Calculated properties

Formula; Space group; Case; Method; Result; experimental value
CaAl6; P42/mnm, no. 136; -; DFT (PBEsol); formation energy -0.10 eV per atom; -
BaSi2O2N2; Cmc21; -; HSE06 with spin-orbit coupling; "excess of the least direct gap over the band gap by HSE06 with spin-orbit coupling 0.04 eV; narrowing of HSE06's band gap by spin-orbit coupling 0.00 eV"; -
PtAuZn2; Cmmm, no. 65; -; DFT (PBE); volume 15.3 Å³ per atom; -
KAgMg2Cl6; Pmc21, no. 26; -; r2SCAN+rVV10; volume 22.0 Å³ per atom; -
Li2TeO4; P2; -; DFT (r2SCAN); "density 4.50 g/cm³; cohesive energy 4.06 eV/atom"; Li2TeO4 (tetragonal, distorted inverse spinel, P4122): density 4.48 g/cm³ (measured density)
layer of Ga22In14N36 4 nm thick containing barium impurities; -; -; VASP (HSE06 on PBE+U geometries); "level above the valence edge 1.104 eV; barrier to electron capture 0.0520 eV; log10 of the SRH lifetime -9.39 s; internal quantum efficiency at 1000 A/cm² 2.76 %"; -
Ac2CoRu3B4; C2, no. 5; -; DFT (r2SCAN); volume 15.2 Å³ per atom; -
CaAl2ThO6; Pmc21, no. 26; -; DFT (r2SCAN); energy above competing phases 34 meV/atom; -
Li2SO4; Fddd, no. 70; -; DFT (r2SCAN); formation energy -2.00 eV per atom; Li2SO4 (P21/c): formation enthalpy -1434.4 kJ/mol (298 K)
Hf2CuSb3; P-4m2; -; DFT (PBE); magnetic moment 0.00 μB per atom; -
PrNiP2; I-4m2, no. 119; -; DFT (r2SCAN); "density 6.05 g/cm³; energy above competing phases 41 meV/atom; states at Fermi level 0.36 per eV per atom"; -
BAs, doped with 10^18.8 cm⁻³ Be, grown at 900 °C with anion share 0.5; -; -; VASP (PBEsol with hybrid band edges); "log10 of the holes per cm³ 18.80; acceptor level 0.0474 eV; log10 of the solubility per cm³ 19.22; supersaturation -0.199 eV"; -
Rh9Te2; P-3, no. 147; no spin; DFT (r2SCAN); formation energy 0.04 eV per atom; -
NaPt3(111); Pm-3m, no. 221; -; DFT (PBE); work function 3.81 eV; -
UBi; Pm-3m, no. 221; -; r2SCAN+rVV10; "largest atomic moment 2.79 μB; magnetisation 0.64 T; size of the spin polarisation at Fermi level 52 %; lead of parallel spins over the best other order 107 meV per magnetic atom"; UBi (Fm-3m): ordered moment 3 μB (for U)
CFI-framework SiO2 at 330 K and 3 bar; -; -; PBE-D3(BJ); energy above the quartz form 9.08 kJ/mol per T; -
TiGe2N4; P-3m1; -; hybrid DFT (HSE06); computed least direct gap 2.78 eV; -
MoC electrode on a HfO2/SiO2 bilayer (2.1 nm/0.7 nm) with the oxygen plane missing 3 of its atoms, the contact plane missing 4 and the second plane containing 3 nitrogen; -; -; DFT (PBE); work of separation 7.51 J/m²; -
K2NiF4-type Rb2ZnF4; I4/mmm, no. 139; -; r2SCANh; formation energy -2.89 eV per atom; -
AsTe3; P21/m, no. 11; no spin; r2SCAN+rVV10; formation energy 0.07 eV per atom; -
Si: the Si(001) surface with 2 P and 4 H added, structure 09bdff; -; -; our DFT code (PBEsol); energy from the start -0.36 eV; -
HoRu3B2; P6/mmm, no. 191; -; DFT (r2SCAN); formation energy -0.52 eV per atom; -
RaBaO2; Pmmn, no. 59; -; DFT (r2SCAN); formation energy -2.64 eV per atom; -
α-MgCl2; R-3m, no. 166; -; r2SCAN+U, scaled to measurement; energy of Mn²⁺'s emission from r2SCAN+U 1.91 eV; -
demicheleite-(Cl) (BiSCl); -; -; DD-RSH-CAM with spin-orbit coupling; computed excess of the least direct gap over the band gap by DD-RSH-CAM 0.24 eV; -
Y2W3O12; R32, no. 155; -; hybrid DFT (HSE06); computed band gap 6.11 eV; -
K2ZrBr2Cl4; P4/mnc; -; r2SCAN+rVV10; volume 28.7 Å³ per atom; -
fluorite-type CoSi2; Fm-3m, no. 225; -; DFT (PBE); formation energy -0.47 eV per atom; formation enthalpy -23.6 kcal/mol (CaF2 type, 298 K)
orthorhombic LaTaO4; -; -; DFT (r2SCAN); volume 13.7 Å³ per atom; volume 13.72 Å³/atom (diffraction)
W deformed by −0.6% (glide) and +1% (normal); -; -; PBE in a virtual crystal; "unstable fault energy 2.06 J/m²; tetragonal shear modulus C′ 166 GPa; Peierls stress 1.41 GPa"; -
ZrPtGe; F-43m; (111) surface; HSE06, with the vacuum from r2SCAN+rVV10; "ionisation energy by HSE06 4.49 eV; electron affinity by HSE06 2.90 eV"; -
Sr in Al8Ga28N36; -; -; VASP (PBE+U); "level above the valence edge 1.124 eV; barrier to hole capture 0.211 eV; log10 of the hole capture coefficient -8.04 cm³/s; luminescence energy 2.08 eV"; -